Ta3Nb5 in P4/mmm by PET-MAD-S 1.6 (machine-learned potential) -> bulk modulus B 116 GPa
Nb (niobium metal) in No. 70 by r²SCAN -> cell length a 2.740 Å, length of lattice vector b 5.418 Å, c 9.892 Å, ρ_calc 8.404 g/cm³, ⟨dNN⟩ 2.740 Å [measured: Nb (bc cubic, Im-3m): density = 8.57 g/cm³ (293 K)]
YScCu in No. 107 by r²SCAN -> V/N 22.5 A^3/atom
CuGa₃P₂Te₂ in No. 115 by r²SCAN -> calculated band gap Eg 0.58 eV
Sc4As3Sb in Cmmm by GGA-PBEsol -> electronic density of states near the Fermi level (within about 0.2 eV) 0.156 states/eV per atom, GH 50.95 GPa, E_Hill 127.8 GPa, ν_VRH 0.254, longitudinal wave velocity of the polycrystalline aggregate 5.450 km/s, polycrystalline transverse sound velocity 3.129 km/s
SrAsH in No. 11, under biaxial strain of +0.8% in the (010) plane by r²SCAN -> calculated band gap Eg 0.90 eV
CsRb₂BiF₆ in No. 146 by HSE -> calculated band gap Eg 6.23 eV
Li₂CsCl₃ in No. 71, at the lattice parameters of Li₂TlCl₃ by r²SCAN -> min. optical phonon freq. at Γ (imag. as negative) 32.92 cm⁻¹
Cu₂MnSnSSe₃ in No. 8 by SevenNet-0 (machine-learned potential) -> min. optical phonon freq. at Γ (imag. as negative) 53.57 cm⁻¹
HgZn₄SSe₄ in No. 160 by GGA-PBEsol -> V/N 22.9 A^3/atom
cubic BaFeO3 in Pm-3m, at 1.5 GPa by sX-LDA -> largest on-site spin moment 4.433 μ_B
Cd₄Zn₂Se₃STe₂ in No. 5 by MACE-MPA-0 (machine-learned potential) -> GH 15.71 GPa, E_Hill 41.98 GPa, ω_max(Γ) of the simulation cell 240.6 cm⁻¹, formation energy referenced to the Imm2 phases of Cd₂ZnS₂Te and Cd₂ZnSe₂Te 1.543 meV/atom, ν_VRH 0.336, longitudinal wave velocity of the polycrystalline aggregate 3.493 km/s
BeZn₃S₄ in No. 121 by HSE -> electron effective mass 0.24 m₀
GeSiCSn in P3m1 by r²SCAN -> electronic density of states near the Fermi level (within about 0.2 eV) 0.038 states/eV per atom
AlAs (aluminum arsenide), under biaxial strain of -0.75% in the (110) plane by r²SCAN -> min. optical phonon freq. at Γ (imag. as negative) 360.5 cm⁻¹, mean phonon thermal conductivity κph at a temperature of 300 K 102.4 W/mK, κl,avg (300 K, no isotope scattering) 102.4 W/mK [measured: unstrained AlAs (zincblende, F-43m): thermal conductivity = 91 W/(m K) (298 K)]
Tb2O2S in P-3m1 by HISS -> electronic density of states near the Fermi level (within about 0.2 eV) 1.539 states/eV per atom, spin polarization around the Fermi energy -100 %, largest on-site spin moment 5.914 μ_B [measured: ordered moment = 7.2 μB (single crystal, for Tb, 4.2 K, single-crystal neutron diffraction)]